{"formula": "RbBSe3", "sg": "P21/c", "case": "(010) surface, 12.3 Å film", "xc": "MS2", "calculated E_g (direct) [eV]": 2.299}
{"formula": "GeSi2(001) surface", "sg": "C2/m", "case": "d_slab = 22.5 Å, hydrogen termination", "xc": "HSE06@PBE", "calculated E_g (direct) [eV]": 1.165}
{"formula": "BiSbSe2Te", "sg": "C2/m", "case": "sheet, 2 layers", "xc": "PBE0@PBE", "calculated E_g (direct) [eV]": 1.446, "measured": "bulk BiSbSe2Te (alloy, R-3m): band gap 0.26 eV (5 K, onset of infrared transmittance)"}
{"formula": "SnGeO4", "sg": "I41md", "xc": "HSE06@PBE", "calculated E_g (direct) [eV]": 2.453}
{"formula": "Y2SSe2", "sg": "P-6m2", "case": "(11-20) surface, 4.4 Å film", "xc": "PBE", "calculated E_g (direct) [eV]": 0.954}
{"formula": "TiO2-II(010) surface", "sg": "Pbcn", "case": "11.0 Å slab", "xc": "PBE", "calculated E_g (direct) [eV]": 2.626, "measured": "bulk TiO2 (anatase, I41/amd): smallest direct gap 3.5 eV"}
{"formula": "CsRbCu2O4(010) surface", "sg": "Amm2", "case": "10.2 Å slab", "xc": "rSCAN", "calculated E_g (direct) [eV]": 1.223}
{"formula": "Mo4Se5S3", "sg": "Cm", "case": "sheet, 1 layer", "xc": "PBE+D3(BJ)", "calculated E_g (direct) [eV]": 1.597}
{"formula": "2H-WSSe", "case": "isolated sheet, 2-layer-thick film", "xc": "PBE+D3(BJ)", "calculated E_g (direct) [eV]": 1.210, "measured": "WSSe (alloy, P63/mmc): optical gap 1.77 eV (1 layer, micro-photoluminescence peak)"}
{"formula": "HfSnO4", "sg": "Cmmm", "xc": "HSE06", "calculated E_g (direct) [eV]": 3.829}
{"formula": "corundum-type In2O3", "sg": "R-3c", "case": "(0001) surface, 4.9 Å film", "xc": "PBE0@PBE", "calculated E_g (direct) [eV]": 3.304, "measured": "bulk In2O3 (Ia-3): band gap 2.6 eV"}
{"formula": "HgP4", "sg": "P21/c", "xc": "GLLB-SC", "calculated E_g (direct) [eV]": 1.288}
{"formula": "cubic Ag2O(111) surface", "case": "8.1 Å slab", "xc": "PBE+D4", "calculated E_g (direct) [eV]": 0.563, "measured": "bulk Ag2O (Pn-3m): band gap 1.2 eV"}
{"formula": "In2Ga2PAs3(11-20) surface", "sg": "R3m", "case": "6.1 Å slab", "xc": "r²SCAN", "calculated E_g (direct) [eV]": 0.797}
{"formula": "GaInAsSb(11-20) surface", "sg": "R3m", "case": "6.6 Å slab", "xc": "PBE", "calculated E_g (direct) [eV]": 0.470}
{"formula": "InTeI", "sg": "P21/c", "case": "isolated sheet, 2-layer-thick film", "xc": "PBE+rVV10L", "calculated E_g (direct) [eV]": 1.874}
{"formula": "HfZrO4(110) surface", "sg": "I41/a", "case": "3.6 Å slab", "xc": "LDA", "calculated E_g (direct) [eV]": 3.668}
{"formula": "NaAuSe(11-20) surface", "sg": "P63/mmc", "case": "6.6 Å slab", "xc": "r2SCAN+D3(BJ)", "calculated E_g (direct) [eV]": 1.522}
{"formula": "CdHgBe2S4", "sg": "P3m1", "xc": "PBE0@PBE", "calculated E_g (direct) [eV]": 2.623}
{"formula": "w-BN(10-10) surface", "case": "13.2 Å slab", "xc": "HSE06", "calculated E_g (direct) [eV]": 6.141, "measured": "BN (hexagonal (layered), P63/mmc): smallest direct gap 6.42 eV (film, 300 K, photocurrent excitation spectroscopy)"}
{"formula": "Al3P2As", "sg": "Imm2", "case": "(010) surface, 11.8 Å film", "xc": "HSE06@PBE", "calculated E_g (direct) [eV]": 2.365}
{"formula": "Si2CO2", "sg": "I-4m2", "case": "isolated sheet, 1L", "xc": "LDA", "calculated E_g (direct) [eV]": 2.796}
{"formula": "KCl", "case": "(001) film, about 12 Å thick, with Na for the outermost K", "xc": "HSE06", "calculated E_g (direct) [eV]": 5.973}
{"formula": "SiGe", "sg": "Pnma", "xc": "HSEsol", "remark": "doubtful: the step to a band edge, which was taken from another method's bands, may not hold here", "calculated E_g (direct) [eV]": 0.846}
{"formula": "TaVO5(010) surface", "sg": "P21/m", "case": "9.4 Å slab", "xc": "PBE", "calculated E_g (direct) [eV]": 1.177}
{"formula": "CoP2(010) surface", "sg": "P21/c", "case": "11.1 Å slab", "xc": "r2SCAN+rVV10", "calculated E_g (direct) [eV]": 0.447, "measured": "bulk CoP2 (P21/c): band gap 0.34 eV (powder, temperature dependence of resistivity)"}
{"formula": "Cd3MgZn2O6(10-10) surface", "sg": "P31m", "case": "15.2 Å slab", "xc": "LDA", "calculated E_g (direct) [eV]": 0.740}
{"formula": "SnBeS2", "sg": "Cm", "case": "isolated sheet, 2-layer-thick film", "xc": "HSE06@PBE", "calculated E_g (direct) [eV]": 3.220}
{"formula": "SnPt3S2Se6", "sg": "P2/m", "case": "isolated sheet, 1L", "xc": "PBE+D3(BJ)", "calculated E_g (direct) [eV]": 1.073}
{"formula": "HfMoO5", "sg": "Pmn21", "xc": "PBE0@PBE", "calculated E_g (direct) [eV]": 3.170}
{"formula": "WS2", "sg": "P63/mmc", "case": "isolated sheet, 3-layer-thick film", "xc": "PBE+SOC", "calculated E_g (direct) [eV]": 1.620, "measured": "bulk WS2 (P63/mmc): smallest direct gap 2.0 eV (300 K, A exciton transition energy, exciton binding not added)"}
{"formula": "GeSi2C2Sn(010) surface", "sg": "Cm", "case": "3.5 Å slab", "xc": "PBE", "calculated E_g (direct) [eV]": 1.444}